Calculated properties

formula; space group; case; functional; remark; calculated band gap E_g [eV]; measured
1T-HfS₂; P3̄m1, no. 164; -4.5% [112̄0] uniaxial strain; BEEF-vdW; -; 0.84; HfS2 (P-3m1): band gap = 2.06 eV (an indirect gap, at 20 K, by optical transmittance and thermoreflectance, on a single crystal)
zinc blende ZnSe; -; +0.75% [110] uniaxial strain; DD-RSH-CAM; -; 2.95; unstrained ZnSe (cubic, F-43m): band gap = 2.67 eV (300 K)
trigonal Li₂H₆PtO₆; P3̄, no. 147; -0.75% equibiaxial strain in (0001); GW (G0W0@HSE06); -; 6.12; -
AlN; P42/mnm; +2% biaxial strain in the (110) plane, other dimensions held; PBEsol; -; 3.43; unstrained AlN (wurtzite, P63mc): band gap = 6.2 eV (298 K)
TaMoB2; Amm2; -; HSE03; -; 0.00; -
trigonal Zn₂MgTe₃; P3m1, no. 156; -; HSE06; -; 2.25; -
MgSrPdAg; R3m; -; HSE06; -; 0.00; -
Cu2ZnPbTe4; I-42m; on the lattice of Cu2ZnGeTe4; PBEsol; -; 0.00; -
tetragonal Cd₂Cs₃Cl₇; I4/mmm, no. 139; -; LC-ωPBE; -; 9.01; Cd2Cs3Cl7 (Ruddlesden-Popper n=2, I4/mmm): optical gap = 4.7 eV (nanostructure, diffuse reflectance UV-vis)
Mg2ZnCdSe4; Cm; -; HISS; -; 3.04; -
cubic SnCu₃; Pm3̄m, no. 221; -; HSE06; -; 0.00; SnCu3 (phase not stated): band gap = 0 eV (a metal, no gap)
CsNa2LaI6; R3; -; DD-RSH-CAM; -; 5.75; -
cubic VAg₃Te₄; P4̄3m, no. 215; (110)-plane biaxial strain: +2%, cell clamped out of plane; HISS; doubtful: the k-points may have missed a band edge, or a crossing of bands; 1.54; -
trigonal ordered In₀.₅Al₀.₅N; P3m1, no. 156; +0.8% [11̄00] uniaxial strain; r2SCAN; -; 1.36; In0.5Al0.5N (alloy, wurtzite, P63mc): optical gap = 2.56 eV (film, sputtered on sapphire, degenerate n-type 10^20-10^21 cm-3, Burstein-Moss shifted)
rhombohedral ordered In₀.₂Al₀.₈P₀.₂As₀.₈; R3m, no. 160; -0.75% [0001] uniaxial strain; PBEsol; -; 0.79; -
SiGe3S8; I-42m; -; HSE06+D3(BJ); -; 2.30; -
orthorhombic ordered Mg₀.₅Zn₀.₅Te; Pmc2₁, no. 26; +2.4% equibiaxial strain in (100); HSE06; -; 2.29; -
monoclinic PtCaBaO₃; C2/m, no. 12; -; DD-PBE0+SOC; -; 2.10; -
Co3NiSi8; Pm-3m; +4.5% biaxial strain in the (110) plane, other dimensions held; optB88-vdW; -; 0.00; -
trigonal Sn₂P₂Te₅; P3̄m1, no. 164; using the Ge₂P₂Te₅ cell parameters; HSE06; -; 0.00; -
tetragonal Al₂ZnV; I4̄m2, no. 119; -; HSE06; -; 0.00; -
triclinic AlCuCOCl₄; P1̄, no. 2; +1% [100] uniaxial strain; ωB97X; doubtful: the cell may not be fully relaxed; 10.82; -
trigonal Ru₂Ni; P3̄m1, no. 164; -; r2SCAN; -; 0.00; -
cubic InAg₂Mg; Fm3̄m, no. 225; -; r2SCAN+SOC; -; 0.00; -